Calculated properties

1. Sc3RhO6 (R-3): an optimally tuned hybrid with spin-orbit coupling theoretical electronic band gap 3.98 eV
2. Se2O5 (P21/c): HSE06 theoretical electronic band gap 4.68 eV
3. monoclinic barium hexaselenohypodiphosphate (Ba2P2Se6) (P21/c, No. 14): HSE06 theoretical electronic band gap 3.17 eV
4. pre-perovskite lead titanate: HSE06 theoretical electronic band gap 3.51 eV
5. tetragonal MgCu2GeSe4 (I-4, No. 82): HSE06 theoretical electronic band gap 1.39 eV
6. La7ScNb24O72 (Cm): HSE06 theoretical electronic band gap 3.40 eV
7. orthorhombic InSc2Se4 (Cmcm, No. 63): HSE06 theoretical electronic band gap 0.00 eV
8. orthorhombic vanadium disilicide (VSi2) (Cmcm, No. 63): r²SCAN theoretical electronic band gap 0.00 eV [expt.: VSi2 (P6222): band gap 0 eV (a metal, no gap)]
9. rhombohedral InGeTe (R-3m, No. 166): rev-vdW-DF2 theoretical electronic band gap 0.00 eV
10. orthorhombic CdAg2SiS4 (Pmn21, No. 31): HSE06 theoretical electronic band gap 2.23 eV [expt.: band gap 2.56 eV (powder, diffuse reflectance)]
11. Ba2Sr(BO3)2 (C2/m): r²SCAN theoretical electronic band gap 4.24 eV
12. K2MgGeTe4 (I-42m): HSE06 theoretical electronic band gap 1.34 eV